First-principles data

We ran r²SCAN on CaCo2Ge2 (I4/mmm, #139) and found that its V/N is 15.9 A^3/atom.
We ran r²SCAN on Ca2Ir2Ag (Immm, #71) and found that its V/N is 21.3 A^3/atom.
We ran GGA-PBEsol on Sr3In2O6 (I4/mmm, #139) and found that its V/N is 15.6 A^3/atom.
When Y2Co2SiGe (Imma) is calculated with GGA-PBEsol, the V/N is 17.2 A^3/atom.
We ran GGA-PBEsol on CaMn2Bi2 (P-3m1, #164) (remark: not the ground state) and found that its V/N is 26.5 A^3/atom.
We ran r²SCAN on Co3In2Ge2 (Immm, #71) and found that its V/N is 14.9 A^3/atom.
We ran MACE-MPA-0 (machine-learned potential) on Ag2ZnPbTe4 (I-42m, #121) (at 2 GPa) and found that its V/N is 32.3 A^3/atom.
We ran r²SCAN on rammelsbergite (nickel diarsenide) (Pnnm, #58) and found that its V/N is 16.3 A^3/atom. Experimentally, NiAs2 (Pnnm) has a volume of 16.29 Å³/atom (diffraction).
When IrPt5 (P2/m) is calculated with GGA-PBEsol, the V/N is 14.9 A^3/atom.
We ran PET-OMat-S+D3(BJ) (machine-learned potential) on AlGaN2 (P3m1, #156) (1 + 1 superlattice) and found that its V/N is 11.0 A^3/atom.
When Sc3PtCu2 (P2/m, #10) is calculated with SevenNet-l3i5 (machine-learned potential), the V/N is 17.6 A^3/atom.
We ran r²SCAN on In4GaAs4Sb (R3m, #160) and found that its V/N is 28.7 A^3/atom.
When CsGeSbI6 (P312, #149) (at 2 GPa) is calculated with LDA, the V/N is 40.0 A^3/atom.
We ran r²SCAN on Sr6SnGeO2 (Fm-3m) and found that its V/N is 26.5 A^3/atom.
When Zr3TiN (Pm-3m, #221) is calculated with HSEsol+SOC, the V/N is 17.6 A^3/atom.
We ran MACE-MPA-0 (machine-learned potential) on MgY2O4 (Fd-3m, #227) and found that its V/N is 14.7 A^3/atom.
When Y3AlN (Pm-3m) is calculated with r²SCAN, the V/N is 21.7 A^3/atom.
We ran r²SCAN on ScCuSnS3 (P21/m, #11) and found that its V/N is 20.1 A^3/atom.
We ran PET-OMAD-S (machine-learned potential) on CsKScBiTe4 (P2/m, #10) and found that its V/N is 35.5 A^3/atom.
When Ba2SrInO (P4/mmm) is calculated with MS-PBEl, the V/N is 32.4 A^3/atom.
When Ti2In (Cmcm, #63) (-2.25% biaxial strain in the (001) plane) is calculated with HSEsol, the V/N is 17.1 A^3/atom.
When CsAgF2 (R-3m, #166) is calculated with r²SCAN, the V/N is 29.6 A^3/atom.
We ran r²SCAN on SrScNiAs2 (I-4m2, #119) and found that its V/N is 21.7 A^3/atom.
We ran r²SCAN on MgSc3C (Pm-3m, #221) and found that its V/N is 19.7 A^3/atom.
We ran PET-MAD-S 1.6+D3(BJ) (machine-learned potential) on stibnite antimony sulfide (Pnma, #62) (+2% uniaxial strain along [001]) and found that its V/N is 24.8 A^3/atom. When unstrained Sb2S3 (Pnma) is measured, the volume is 24.37 Å³/atom (diffraction).
We ran r2SCAN+rVV10 on CSi3 (P3m1) and found that its V/N is 14.7 A^3/atom.
When hexagonal molybdenum phosphide is calculated with rMS-RPBEl, the V/N is 14.4 A^3/atom. Experiment gives it a volume of 14.35 Å³/atom (diffraction).
When In4P2AsSb (P-4m2, #115) is calculated with r²SCAN, the V/N is 28.6 A^3/atom.
We ran r²SCAN on AuBiOTe (Cmme, #67) (at 1.5 GPa) and found that its V/N is 21.4 A^3/atom.
When In2Ga2TeSe2S (Cm) is calculated with optPBE-vdW, the V/N is 29.6 A^3/atom.
We ran r²SCAN on In3YSb2Te6 (Cm, #8) and found that its V/N is 34.7 A^3/atom.
We ran GFN1-xTB (tight binding) on 2H-aluminium phosphide (-0.8% biaxial strain in the (0001) plane) and found that its V/N is 21.2 A^3/atom.